SevenNet-l3i5 (machine-learned potential) run on SnGeSiN4 in P21/m, (010) surface plane, 4.7 Å film finished: surface energy σ = 1.79 J m⁻²
HSE06@PBE run on ordered Ge0.5Si0.5O2 in C2221, phosphorus dopant on an oxygen site (P_O) (site 1 of 2), 1 in 16 (remark: doubtful) finished: calculated largest spacing between adjacent energy levels near the Fermi level = 2.680 eV
r²SCAN+D4 run on Au3CuIn2 in P4mm, (110) surface plane, 5.0 Å film (remark: doubtful: it includes the strain energy of another functional's geometry) finished: surface energy σ = 0.68 J m⁻²
rev-vdW-DF2 run on alpha-germanium monoselenide, nanosheet, 3 layers finished: cleaving energy = 0.51 J m⁻²
MS2 run on 2H-cadmium(II) iodide, nanosheet, 3 layers finished: E_vac − E_VBM = 6.48 eV
DFT (LDA) run on MoSSe in P-6m2, As substituting for Se, 1 in 8 (remark: doubtful: it includes the strain energy of another functional's geometry) finished: substitutional energy = 1.63 eV
PBE+D2 run on Ca6SnGeO2 in Fm-3m finished: calculated VBM–CBM gap = 0.00 eV
DFT-PBEsol run on ordered Hf0.5Zr0.5O2 in Pmmn, (010) surface plane, 7.2 Å film finished: E_vac − E_VBM = 6.01 eV
DFT-r2SCAN run on In4AlSb5 in Cm finished: mean atomic volume = 33.9 Å³/atom
PBE+D4 run on S (sulphur) in P3121 finished: electron effective mass m* = 1.13 m0
PBE+D3 run on ordered AlP0.5As0.5 in R3m, (11-20) surface plane, 5.9 Å film finished: E_vac − E_VBM = 5.36 eV
DFT-PBEsol run on CsGaS2-mC16 in C2/c, neutral vacancy on the cesium sublattice (V_Cs), 32-atom cell finished: calculated largest spacing between adjacent energy levels near the Fermi level = 3.053 eV, calculated E_LUMO − E_HOMO = 0.000 eV
HSEsol run on K3NaCr2O8 in P-3m1 finished: calculated largest spacing between adjacent energy levels near the Fermi level = 4.394 eV, calculated E_LUMO − E_HOMO = 4.394 eV
DFT-PBE run on ordered Ge0.5Si2.5N4 in Pm finished: a = 7.718 Å, unit-cell parameter b = 2.955 Å, c-axis length = 7.741 Å, ∠(a, c) of the conventional cell = 119.8 °
GFN1-xTB (tight binding) run on CuAu-ordered Al0.5Ga0.5As finished: Voigt–Reuss–Hill shear modulus = 28.65 GPa, aggregate Young's modulus Y (VRH) = 74.56 GPa, mixing energy relative to AlAs and GaAs in the F-43m structure = -30.03 meV per atom, νH = 0.301, longitudinal sound velocity vl (polycrystalline) = 4.736 km/s, shear sound speed (polycrystalline) = 2.525 km/s
MACE-MPA-0 (machine-learned potential) run on CaPd2As2 in I4/mmm finished: E_form = -0.75 eV per atom
DFT-PBEsol run on ZrTeSe, nanosheet finished: a = 3.803 Å, mean nearest-neighbour (NN) spacing = 2.742 Å, distance between the outermost atomic planes = 3.728 Å, mean interatomic distance between tellurium and its 3 nearest neighbouring atoms = 2.881 Å, mean interatomic distance between selenium and its 3 nearest neighbouring atoms = 2.676 Å
r²SCAN+rVV10 run on molysite (FeCl3) in R-3, sheet, 3 layers (remark: not the ground state) finished: electron affinity = 6.56 eV
WC run on TaAg3 in Pm-3m, (111) surface plane, 4.8 Å film finished: density of states within about 0.2 eV of the Fermi energy = 1.343 states/eV per atom
DFT-PBEsol run on Ba2ZrSnO6 in P4/mmm, neutral vacancy on the barium sublattice (V_Ba), 30-atom cell (remark: doubtful) finished: calculated largest spacing between adjacent energy levels near the Fermi level = 3.405 eV; vs experiment: undoped BaZr0.5Sn0.5O3 (alloy, Pm-3m): band gap 4.2 eV (UV-vis diffuse reflectance at room temperature)
RPBE run on IrPt3Si4 in Pm finished: density of states within about 0.4 eV of the Fermi energy = 0.229 states/eV per atom
DFT-PBEsol run on ordered Hf0.5Ti0.5O2 in Pmn21, (100) surface plane, 5.8 Å film finished: calculated Eg (direct) = 4.190 eV
DFT-PBEsol run on Pb2HfTiO6 in P4mm finished: calculated largest spacing between adjacent energy levels near the Fermi level = 2.399 eV, calculated E_LUMO − E_HOMO = 2.399 eV
DFT-PBE run on SnSiGe2 in P-4m2 finished: a = 4.166 Å, c-axis length = 5.928 Å